hybrid DFT (HSE06) run on In2S3 [R-3], (11-20) surface, 12.9 Å film finished: calculated direct band gap = 2.053 eV [experiment: bulk In2S3 (β, I41/amd): smallest direct gap = 2.03 eV (300 K, optical)]
DFT (r2SCAN) run on In2SeS [P63mc], sheet, 3 layers finished: effective mass of electrons = 0.20 m_0
DFT-PBE run on Zr, (0001) surface slab, about 8 Å thick, with tantalum in place of the outermost zirconium finished: average nearest-neighbor distance = 2.817 Å, distance between the outermost atomic planes = 5.438 Å, nearest-neighbor distance between a substituted site and the rest of the film = 2.719 Å
PET-MAD-S 1.6 (machine-learned potential) run on VLaN₂F₂ [Imma, no. 74] finished: mean atomic volume = 16.3 Å^3/atom
AM05 run on (100) SnPdAuAg surface [Pmn2₁, no. 31], thickness t = 9.4 Å (remark: doubtful: it includes the strain energy of another functional's geometry) finished: surface energy σ = 0.96 J/m2
DFT (LDA) run on PtS₂ [P3̄m1, no. 164], free-standing 2D crystal, layer count 1 finished: calculated band gap = 1.71 eV [experiment: PtS2 (1T layered, P-3m1): band gap = 1.03 eV (few layers, film, 3.8 nm, 77 K, STS)]
DFT-PBE run on HfSiO₄ [P2₁/c, no. 14] finished: E_f = -2.95 eV atom⁻¹ [experiment: HfSiO4 (I41/amd): formation enthalpy = -2050 kJ/mol, or -3.542 eV/atom (powder, 298 K, drop solution calorimetry)]
DFT-PBEsol run on (111) L12 Pt₃V surface, thickness t = 9.1 Å finished: calculated band gap = 0.00 eV